Calculated properties

[r2SCAN+rVV10] GeTe (Fmmm, no. 69): volume = 27 Å³ per atom [measured: GeTe (Fm-3m): volume 26.81 Å³/atom (diffraction)]
[HSE06 hybrid DFT] PtAg2Hg2Cu3 (Pmmm, no. 47) (remark: doubtful: it includes the strain energy of another functional's geometry): energy of formation = 0.0 eV per atom
[DD-RSH-CAM] Na2ScAgCl6 (R3, no. 146), neutral V_Cl (site 1 of 2), 30-atom cell (remark: doubtful: the run may have ended in a false, metastable or unconverged electronic or spin state): theoretical widest gap near the Fermi level = 4.733 eV, theoretical gap between filled and empty levels = 0.000 eV, largest spin moment on one atom = 0.382 μB
[DFT-LDA] YNi3Al2 (Cmmm, no. 65): density of states within about 0.4 eV of the Fermi level = 0.723 states/eV per atom
[r2SCAN meta-GGA] cubic ZrN, O_N, 1 in 16: density of states within about 0.4 eV of the Fermi level = 0.311 states/eV per atom
[SevenNet-l3i5 (machine-learned potential)] NbCrSi(10-10) slab (P-62m, no. 189), 22.8 Å film: surface energy = 2.4 J/m²
[PBEsol+DMFT] CrWN2(11-20) slab (R3m, no. 160), 4.3 Å film (remark: not the ground state): largest lasting moment of a d shell in the paramagnet = 4.032 μB, largest instantaneous moment of a d shell = 4.164 μB
[DFT-LDA] Rb3K2AgSb2 (R-3m, no. 166), neutral V_Rb (next to 6 K, 2 Rb and 6 Sb), 32-atom cell (remark: doubtful: the moment doesn't fit the electron count, so bands are partly filled on this k-mesh): net spin moment of the cell = 0.691 μB, largest spin moment on one atom = 0.068 μB